Calculations on MgPd3O6 (Cmmm) with HSE06 yield a V/N of 10.8 Å3/atom.
Calculations on NdPaO4 (I4_1/amd) with r²SCANh yield a V/N of 13.6 Å3/atom.
Calculations on AlTiSiO5 (Pnma) with r²SCAN+U yield a V/N of 11.5 Å3/atom.
With r2SCAN, we obtain for ZnAl2GeAs4 (I-42m) a V/N of 22.7 Å3/atom.
Calculations on Cd2ZnAs2 (I4_1/acd) with r²SCAN+rVV10 yield a V/N of 23.6 Å3/atom.
Calculations on PH4Br (P4/nmm) with r²SCAN+rVV10 yield a V/N of 12.7 Å3/atom.
Calculations on Nd2MoO6 (C2/c) with r2SCAN yield a V/N of 14.0 Å3/atom.
Calculations on Mo6OsGe (Pm-3) with r2SCAN yield a V/N of 15.2 Å3/atom.
Calculations on MnNbTe (F-43m) with r²SCAN+rVV10 yield a V/N of 17.4 Å3/atom.
Calculations on MgNi2O4 (P4_122) with r²SCAN+U yield a V/N of 9.9 Å3/atom.
With r2SCAN, we obtain for MgHg2 (P4/nmm) a V/N of 22.7 Å3/atom. Experimentally, MgHg2 (I4/mmm) has a volume of 21.60 Å³/atom (diffraction).
Calculations on Ag2HgSnSe4 (I-42m) with r²SCAN+rVV10 yield a V/N of 27.7 Å3/atom. When Ag2HgSnSe4 (Pmn21) is measured, the volume is 27.13 Å³/atom (diffraction).
With r2SCAN, we obtain for UTaC2 (R-3m) a V/N of 12.9 Å3/atom.
Calculations on Mg2Sb3(BF4)4F9 (P3) with r²SCAN+rVV10 yield a V/N of 12.5 Å3/atom.
Calculations on CsGaHf2O6 (Cmcm) with r²SCANh yield a V/N of 16.4 Å3/atom.
Calculations on Sr2TiTaO6 (Fm-3m) with r2SCAN yield a V/N of 12.6 Å3/atom.
Calculations on Cu3PS4 (I-42m) with r2SCAN yield a V/N of 17.2 Å3/atom. In the lab, Cu3PS4 (Pmn21) shows a volume of 17.52 Å³/atom (diffraction).
Calculations on Rb2WO3(TeO3) (P-43m) with r2SCAN yield a V/N of 16.3 Å3/atom.
With r2SCAN, we obtain for Co4Pt (I4/m) a V/N of 11.9 Å3/atom.
With r2SCAN, we obtain for LiCu3Re6Te3S8 (R-3c) a V/N of 22.6 Å3/atom.
Calculations on KSbTe2 (R-3m) with r²SCAN+rVV10 yield a V/N of 35.0 Å3/atom.
With optB86b-vdW, we obtain for LiB2C2 (P-3m1) a V/N of 8.2 Å3/atom.
With r2SCAN, we obtain for Zr6NbN8 (P4_332) a V/N of 12.4 Å3/atom.
With r2SCAN, we obtain for KDP-type NH6AsO4 a V/N of 9.3 Å3/atom. When NH6AsO4 (I-42d) is measured, the volume is 9.53 Å³/atom (diffraction).
Calculations on Hg2Ge2O7 (Fd-3m) with r²SCAN+rVV10 yield a V/N of 11.2 Å3/atom.
Calculations on BaCu2SnTe2Se2 (P3_121) (NM calculation) with r²SCAN+rVV10 yield a V/N of 29.0 Å3/atom.
Calculations on LiYMg2Cd4Te8 (P-3m1) with r²SCAN+rVV10 yield a V/N of 32.9 Å3/atom.
Calculations on RbMoSbO6 (P4_1) with r2SCAN yield a V/N of 15.1 Å3/atom.
With r2SCAN, we obtain for Zr2Pd3Hg (P4mm) a V/N of 18.1 Å3/atom.
Calculations on BiSb3Te6 (R3m) with r²SCAN+rVV10 yield a V/N of 33.6 Å3/atom.
Calculations on Y3AgCuAuTe6 (P1) with HSE06 yield a V/N of 31.1 Å3/atom.
Calculations on Na2MnO2 (Immm) with r2SCAN yield a V/N of 12.9 Å3/atom.